DFT results

Formula & Space group & Functional & Remark & Result & measured \\
\hline
RuMgSi & Fdd2 & HSE06 hybrid DFT & - & calculated direct band gap 1.38 eV; calculated band-gap energy (incl. SOC) 0.69 eV & - \\
SnHf5N8 & C2/m & r2SCAN meta-GGA & - & calculated direct band gap 1.54 eV & - \\
BeTe & P63mc & HSE06 hybrid DFT & - & calculated direct band gap 3.71 eV; calculated band-gap energy (incl. SOC) 2.55 eV; mass per unit volume 5.09 g/cc; E_hull (compound itself excluded from the hull) -498 meV per atom & BeTe (F-43m): smallest direct gap 4.2 eV; BeTe (zinc blende, F-43m): band gap 2.8 eV (300 K, indirect, optical reflection); BeTe (zincblende, F-43m): density 5.09 g/cm³ (calculated (X-ray) density) \\
YSGG (Y3Sc2Ga3O12) & Ibca & HSE06 hybrid DFT & - & calculated direct band gap 5.82 eV & - \\
Ba4Ni3Cr(P2O7)4 & P1 & r2SCAN+U & - & calculated direct band gap 2.95 eV; calculated band-gap energy (incl. SOC) 2.95 eV & - \\
fersmite (calcium metaniobate) & - & HSE06 hybrid DFT & - & calculated direct band gap 5.42 eV; calculated band-gap energy (incl. SOC) 5.33 eV & - \\
TaRbI2Br4 & Ama2 & HSE06 hybrid DFT & - & calculated direct band gap 1.86 eV; calculated band-gap energy (incl. SOC) 1.67 eV & - \\
Sn2NaK3Se & Fd-3m & HSE06 hybrid DFT & - & calculated direct band gap 2.17 eV; calculated band-gap energy (incl. SOC) 2.06 eV & - \\
Ac4Si2PO8Cl & P21/m & HSE06 hybrid DFT & - & calculated direct band gap 3.18 eV; calculated band-gap energy (incl. SOC) 3.09 eV & - \\
CdSrPF & P4/nmm & HSE06 hybrid DFT & - & calculated direct band gap 2.08 eV; calculated band-gap energy (incl. SOC) 2.06 eV & - \\
MgCu2GeSe4 & I-42m & HSE06 hybrid DFT & - & calculated direct band gap 1.22 eV & - \\
Na3Bi2O6 & C2 & HSE06 hybrid DFT & - & calculated direct band gap 1.60 eV & - \\
Hf3In4O12 & P-1 & HSE06 hybrid DFT & - & calculated direct band gap 4.32 eV; mass per unit volume 8.46 g/cc; E_hull (compound itself excluded from the hull) 58 meV per atom & - \\
ZrGa2La2SrN6 & Cc & HSE06 hybrid DFT & - & calculated direct band gap 3.00 eV; calculated band-gap energy (incl. SOC) 2.99 eV & - \\
In2CaP2 & R-3m & HSE06+D3 & - & calculated direct band gap 1.49 eV; mass per unit volume 4.66 g/cc & - \\
VTiO3 & R-3 & r2SCAN meta-GGA & - & calculated direct band gap 0.78 eV & - \\
ZnNa2B2O5 & C2/c & HSE06 hybrid DFT & - & calculated direct band gap 5.54 eV & - \\
cadmium cyanamide (CdCN2) & R-3m & HSE06 hybrid DFT & - & calculated direct band gap 3.70 eV; calculated band-gap energy (incl. SOC) 3.63 eV & - \\
rock-salt LaP & Fm-3m & HSE06 hybrid DFT & - & calculated direct band gap 0.53 eV; calculated band-gap energy (incl. SOC) 0.10 eV & - \\
TiSmO2N & Pmn21 & HSE06 hybrid DFT & 4f levels left out & calculated direct band gap 2.82 eV & - \\
Ga2TeSe & R3m & HSE06+D3 & - & calculated direct band gap 1.10 eV; calculated band-gap energy (incl. SOC) 1.02 eV; mass per unit volume 5.51 g/cc; E_hull (compound itself excluded from the hull) 31 meV per atom & GaTe0.5Se0.5 (alloy, monoclinic, C2/m): band gap 1.8 eV (nanostructure, photoluminescence) \\
Si7C7H4 & Amm2 & HSE06 hybrid DFT & - & calculated direct band gap 2.76 eV & - \\
Sr3BaO4 & Pm-3m & HSE06 hybrid DFT & - & calculated direct band gap 3.93 eV; calculated band-gap energy (incl. SOC) 3.81 eV & - \\
TiCdLi2O4 & I-42m & HSE06 hybrid DFT & - & calculated direct band gap 5.34 eV & - \\
NdSrSbS4 & Pnma & HSE06 hybrid DFT & 4f levels left out & calculated direct band gap 2.10 eV; calculated band-gap energy (incl. SOC) 1.96 eV & - \\
SrSiF6 & R-3 & r2SCAN meta-GGA & - & calculated direct band gap 8.75 eV & - \\
Bi2Lu2Sr9Se9 & C2/m & HSE06 hybrid DFT & - & calculated direct band gap 1.72 eV; calculated band-gap energy (incl. SOC) 1.19 eV & - \\
Ta2ZrO7 & Cm & HSEsol & - & calculated direct band gap 4.64 eV; calculated band-gap energy (incl. SOC) 4.44 eV; mass per unit volume 6.77 g/cc; E_hull (compound itself excluded from the hull) 37 meV per atom & - \\
Ti2YCeBa2N6 & P21 & HSE06 hybrid DFT & - & calculated direct band gap 1.89 eV; calculated band-gap energy (incl. SOC) 1.84 eV & - \\
Sr4As2O & I4/mmm & HSE06 hybrid DFT & - & calculated direct band gap 1.91 eV; calculated band-gap energy (incl. SOC) 1.76 eV & - \\
alpha-manganese telluride & - & HSE06 hybrid DFT & - & calculated direct band gap 2.17 eV; calculated band-gap energy (incl. SOC) 1.10 eV & smallest direct gap 1.3 eV (NiAs type, approximate), band gap 1.3 eV (approximate) \\
InCsSb & C2/m & HSE06 hybrid DFT & - & calculated direct band gap 0.81 eV; calculated band-gap energy (incl. SOC) 0.49 eV & - \\